Simulation summary

With AMSET without the carriers' screening of phonons (r2SCAN's bands fitted to HSE06's, with spin-orbit coupling), we obtain for MgHg2Te3 [Cc, monoclinic] a fraction of electron scattering due to polar phonons in the pure crystal at 300 K of 99 %, an n-type power factor anisotropy at 300 K (AMSET, best-axis peak over worst-axis value at the same doping) of 1.0, an AMSET power factor at 300 K and optimal electron doping along the most favourable axis of 2.5 μW/(cm K²), an n-type electrical conductivity from AMSET at a carrier density of 10¹⁹ cm⁻³ and T = 300 K of 533 S/cm and an electron mobility at n = 10¹⁹ cm⁻³ and 300 K (AMSET) of 333 cm²/(V s). With r2SCAN+U with independent particles and HSE06's gap, at long wavelengths, we obtain for LiMnTiO4 [Imma, orthorhombic] (gap: HSE06, wavelength: 589, thickness: 50) a static refractive index in the independent-particle approximation of 2.12 and a long-wavelength birefringence in the independent-particle approximation of 0.231. With r2SCAN, we obtain for SrMg2Ga2N4 [P4/m, tetragonal] (remark: without LO-TO splitting) a maximum zone-center phonon frequency (no LO-TO splitting) of 749 cm⁻¹. Calculations on Gd4AsSe3 [R-3m, rhombohedral] with r2SCAN yield a formation energy of -2.0 eV atom⁻¹. Calculations on the Zr5AlSn2(411) surface [I4/mcm, tetragonal] with PBEsol yield a γ_surf of 1.8 J/m2. Calculations on Ba3Bi2O6 [I4/mmm, tetragonal] with r2SCAN+rVV10 yield a mass density of 7.34 g/cm³, an energy above the lowest-energy combination of other phases of 33 meV/atom and a cohesive energy per atom of 4.87 eV atom⁻¹. Calculations on Ti3Pd2 [P4/mmm, tetragonal] with r2SCAN yield a mass density of 7.49 g/cm³, an energy above the lowest-energy combination of other phases of 57 meV/atom, a cohesive energy per atom of 4.89 eV atom⁻¹ and a DOS at the Fermi level of 0.90 per eV per atom. With r2SCAN+rVV10, we obtain for TlSeS2 [P1] a magnetization M of 0.0 μB/atom. With r2SCAN, we obtain for the (201) surface of Sr2La2O5 [Cmce] a γ_surf of 1.0 J/m2. With r2SCAN+rVV10, we obtain for KTlGeSe3 [C2/m, monoclinic] a conduction-band density of states effective mass of 1.76 mₑ, a hole density-of-states effective mass of 2.91 mₑ, a minimum energy separation to the next conduction band for states near the CBM of 0.65 eV, an effective electron mass mn* in the direction of lowest mass of 0.57 mₑ, a largest principal value of the conduction-band effective mass tensor of 2.59 mₑ and an absolute CBM offset between spin channels of 0.00 eV. Calculations on Zr4MoC4 [I4/m] with r2SCAN with the coupling to phonons yield an electronic heat capacity coefficient γel (r2SCAN functional) of 12.33 mJ/(mol K²). With r2SCAN+rVV10, we obtain for ZrIr3Si2 [C2/m] a magnetization M of 0.0 μB/atom. Calculations on the (100) surface of Zr3Zn3C [Fd-3m] with r2SCAN yield a γ_surf of 2.1 J/m2. Experiment gives Na2Lu2B2TeO10 (P21/c) a volume of 11.66 Å³/atom (293 K, diffraction). With r2SCAN, we obtain for Na2Lu2B2TeO10 [P21/c, monoclinic] a mean atomic volume of 12 Å^3/atom. Calculations on CaNi2Si [P63/mmc, hexagonal] with r2SCAN yield a magnetization M of 0.0 μB/atom. Calculations on SrLaMgRuO6 [P21, monoclinic] with r2SCAN yield a mass density of 6.07 g/cm³, an energy above the lowest-energy combination of other phases of -26 meV/atom and a cohesive energy per atom of 5.77 eV atom⁻¹.